Task: estimate the HSE06@PBE result for GaCsS2-mC16 (001) (13.8 Å film).
Answer: theoretical band-gap energy 3.68 eV

Q: What does HSE06@PBE give for a (11-20)-oriented film of AlYO3 (about 11 Å thick, with Se for the outermost O)?
A: The theoretical band-gap energy is 3.89 eV.

Q: What does r2SCAN+D3(BJ) give for Sn3Se4S2 in P-1?
A: The theoretical band-gap energy is 0.84 eV.

Q: What does LDA give for orthorhombic Al3Cu2 (001) in #71 (13.9 Å film)?
A: The theoretical band-gap energy is 0.00 eV.

Q: What does PBEsol give for the (010) surface of MgCd2SeTe2 in Cm (6.7 Å film)?
A: The theoretical band-gap energy is 1.83 eV.

In the lab, bulk SiO2 (quartz, P3121) shows a band gap of 9.0 eV (approximate).
Task: estimate the HSE06 result for α-cristobalite SiO2 (100) in #92 (10.2 Å film).
Answer: theoretical band-gap energy 3.79 eV

Experimentally, bulk AlN (phase not stated) has a band gap of 6.2 eV (298 K, second group's measurement, ±0.1 eV, optical absorption).
Q: What does PBE give for cubic AlN (110) in #225 (5.7 Å film)?
A: The theoretical band-gap energy is 0.71 eV.

Q: What does LDA (VWN) give for a nanosheet of rhombohedral Bi2MnSe2Te2 in #166 (2 layers)?
A: The theoretical band-gap energy is 0.25 eV.

Task: estimate the HSE06 result for BiSbTe3 in P2/m.
Answer: theoretical band-gap energy 0.32 eV

Q: What does LDA (VWN) give for cubic antiperovskite Ca3NBi?
A: The theoretical band-gap energy is 0.31 eV.

Experimentally, ZnTiO3 (R-3) has a band gap of 3.1 eV.
Task: estimate the PBEsol result for ilmenite-type ZnTiO3 in R-3.
Answer: theoretical band-gap energy 3.03 eV

Task: estimate the LDA result for triclinic SiGe3S4Se4 in #1.
Answer: theoretical band-gap energy 1.28 eV

Q: What does HSE06@PBE give for tetragonal NbAlSr2O6 in #123?
A: The theoretical band-gap energy is 2.54 eV.

As measured, bulk TiS3 (P21/m) has an optical gap of 1.0 eV (rounded literature value).
Task: estimate the optB88-vdW result for a nanosheet of monoclinic TiS3 in #11 (2 layers).
Answer: theoretical band-gap energy 0.34 eV

Q: What does PBE give for a (001)-oriented film of Ni2GeSi (about 12 Å thick (on the ordered crystal's own axes), with Sn for the outermost Ge)?
A: The theoretical band-gap energy is 0.00 eV.

As measured, In2ZnTe4 (I-4) has a band gap of 1.4 eV (roughly, a direct gap, at an unstated temperature, by optical absorption).
Q: What does LDA give for tetragonal In2ZnTe4 in #82?
A: The theoretical band-gap energy is 0.75 eV.

Task: estimate the LDA result for CaH4CdO4 in P2/m.
Answer: theoretical band-gap energy 2.44 eV

Q: What does RPBE give for monoclinic VNbO5 (010) in #8 (7.5 Å film)?
A: The theoretical band-gap energy is 2.00 eV.

Task: estimate the HSE06 result for tetragonal GeF2 in #92.
Answer: theoretical band-gap energy 5.16 eV

Q: What does PBEsol give for hexagonal LiNa3S4 in #187?
A: The theoretical band-gap energy is 1.05 eV.

When TiHfO4 (orthorhombic, Pbcn) is measured, the optical gap is 3.42 eV (nanostructure, nanocrystalline sputtered film, allowed indirect transition, optical transmission).
Task: estimate the HSE06 result for monoclinic TiHfO4 in #13.
Answer: theoretical band-gap energy 4.46 eV

In experiments on bulk ZnS (P63mc), the band gap is 3.87 eV.
Q: What does PBE give for hexagonal ZnS (10-10) (16.4 Å film)?
A: The theoretical band-gap energy is 2.30 eV.

Task: estimate the HSE06@PBE result for Rb2KAsCl3F3 in Fmm2.
Answer: theoretical band-gap energy 4.60 eV

In experiments on SnSe2 (P-3m1), the band gap is 1.02 eV.
Q: What does HSE06 give for hexagonal SnSe2 in #180?
A: The theoretical band-gap energy is 0.89 eV.

Task: estimate the BLYP result for monoclinic GeSi3O8 in #5.
Answer: theoretical band-gap energy 4.94 eV

Task: estimate the PBE0@PBE result for orthorhombic Cd2Be2Se3Te in #25.
Answer: theoretical band-gap energy 2.32 eV

As measured, bulk Fe (Im-3m) has a band gap of 0 eV (a metal, no gap).
Q: What does PBE give for cubic Fe (001) in #225 (3.4 Å film) (remark: doubtful)?
A: The theoretical band-gap energy is 0.00 eV.

Experiment gives SnCdAs2 (I-42d) a band gap of 0.27 eV (300 K, reflectance spectra).
Q: What does PBE give for chalcopyrite SnCdAs2 in #122?
A: The theoretical band-gap energy is 0.00 eV.

Q: What does r2SCAN0 give for rhombohedral ZnGeHf2O6 in #146?
A: The theoretical band-gap energy is 4.32 eV.

Task: estimate the WC result for the (11-20) surface of BaAgAs in P63/mmc (11.4 Å film) (remark: doubtful: the gap is so narrow that the bands may be crossed or inverted).
Answer: theoretical band-gap energy 0.02 eV

Q: What does LDA give for orthorhombic CuCoSi2 (010) in #26 (17.3 Å film)?
A: The theoretical band-gap energy is 0.00 eV.

In the lab, Sb2SeTe2 (alloy, R-3m) shows a band gap of 0.42 eV (98 K, FTIR).
Task: estimate the PBE0@PBE result for Sb2SeTe2 in Cm.
Answer: theoretical band-gap energy 0.75 eV